DFT results

PbZnS2O8 in P-3, No. 147, constrained to the BaZnS2O8 lattice by MACE-MPA-0 (machine-learned potential) => c11 20.49 GPa, c12 50.87 GPa, c13 24.86 GPa, c33 59.14 GPa, c44 -91.41 GPa
AgC4P3 in Ima2, No. 46 by rev-vdW-DF2 => onset of the high-absorption region (α ≥ 10/μm) 0.624 eV, R(589 nm) 31.42 %, refractive index at 589 nm 2.537, k at 589 nm 1.512, refractive index at 193 nm 1.419, k at 193 nm 0.878
α-UCdO4, (0001) in-plane biaxial strain of +3% by PBEsol => m_h* (harmonic average over directions) 1.675 mₑ, strain energy E_s 13.08 meV/atom, half-trace of the in-plane stress tensor (compression negative) 5.264 GPa
Rb2CdSnTe4 (rubidium cadmium tin telluride) in I-42m, No. 121 by r2SCAN => electron band mass 0.36 mₑ
bromoform (CHBr3) in P6_3, No. 173, external pressure of 4.5 GPa by r2SCAN+D3(BJ) (remark: without LO-TO splitting) => ω_max(Γ) 3181 cm⁻¹
MnRh2In in P4/mmm, +2% biaxial strain in the (001) plane by r2SCAN => lowest zone-centre optic mode frequency (negative when imaginary) 133.8 cm⁻¹
Nb-Ir compound Nb5Ir7 in Pmm2, No. 25, (001) in-plane biaxial strain of +2.4% by LDA => computed VBM–CBM gap 0.0 eV
Ti3HfCN3 in P4/mmm by r2SCAN => volume 10 A^3/atom
Ge2TiSiO8 in Pmmm, No. 47 by PBEsol => polycrystalline transverse sound velocity 5.157 km s⁻¹, Debye temperature from elastic wave velocities 810.5 K
Ag3NbSeTe3 in R3m, No. 160 by DD-RSH-CAM => computed VBM–CBM gap 1.8 eV
Ag2Te3 (silver telluride) in Fdd2, No. 43 by PBEsol+D3 (remark: doubtful: it includes the strain energy of another functional's geometry) => formation energy 0.1 eV/atom
Zn2HgS2Te in I-4m2, at 3 GPa by LMBJ => computed direct band gap 1.599 eV
LaCuGe (lanthanum copper germanide) in P-6m2, No. 187, (0001) in-plane biaxial strain of +1.5% by PBEsol => lowest zone-centre optic mode frequency (negative when imaginary) 100.3 cm⁻¹
WSe2 (tungsten selenide) in P-6m2, No. 187, external pressure of 2 GPa by r2SCAN+D3(BJ) => volume 21 A^3/atom; vs experiment: WSe2 (P63/mmc) at ambient pressure: volume 20.15 Å³/atom (diffraction)
Nb3Mo3SnGe (niobium molybdenum tin germanide) in R3, No. 146 by PBEsol => c33 339.2 GPa, c44 120.2 GPa, ν (Hill average) 0.285, v_L (polycrystal) 6.118 km s⁻¹, polycrystalline transverse sound velocity 3.357 km s⁻¹, Debye temperature from elastic wave velocities 438.7 K
Se2S in P21, -3.6% biaxial strain in the (001) plane, other dimensions held by HSE06+D3 (remark: doubtful) => electron band mass 0.51 mₑ
Lu4CO3 in Cmmm, No. 65, (001) in-plane biaxial strain of -4.5% by r2SCAN => N(E) within ~0.2 eV of E_F 0.228 states/eV per atom, half-trace of the in-plane stress tensor (compression negative) -18.71 GPa
SiS2 in P6322 by HSE06 => D_calc 1.820 g cm⁻³, ⟨d_NN⟩ 2.118 Å, cell length a 5.936 Å, c lattice constant 11.03 Å, mean bond length between the S site and its 2 nearest neighbours 2.126 Å; vs experiment: SiS2 (Ibam): density 2020 kg/m³ (298 K)
Co21NiPt2 in Immm, at 1.5 GPa by PBEsol => cell length a 4.969 Å, b 7.010 Å, c lattice constant 14.91 Å, D_calc 10.79 g cm⁻³, ⟨d_NN⟩ 2.453 Å, smallest first-neighbour distance of nickel 2.427 Å
U2BiN2 (uranium bismuth nitride) in I4/mmm, No. 139, ε_biax = +2.4% in the (001) plane, all other strains zero by PBEsol => N(E) within ~0.2 eV of E_F 1.846 states/eV per atom, spin polarization around the Fermi energy 95.15 %, maximum spin magnetic moment on a single atom 1.233 μB, strain energy E_s 19.05 meV/atom, half-trace of the in-plane stress tensor (compression negative) 6.374 GPa
GeSi8C in R3m, -4.5% uniaxial strain along [11-20] by SCAN => computed VBM–CBM gap 0.0 eV
CdSnO3 (cadmium tin oxide) in R-3c, No. 167, (0001) in-plane biaxial strain of -1% by WC => computed direct band gap 0.853 eV; vs experiment: unstrained CdSnO3 (Pnma): optical gap 3.0 eV (at an unstated temperature)
Mg3YLu2Rh2Au in Amm2, No. 38 by PBEsol => formation energy -0.6 eV/atom
Zr5Al2B3 (zirconium aluminum boride) in R-3m, No. 166 by PET-OMat-S (machine-learned potential) => formation energy -0.4 eV/atom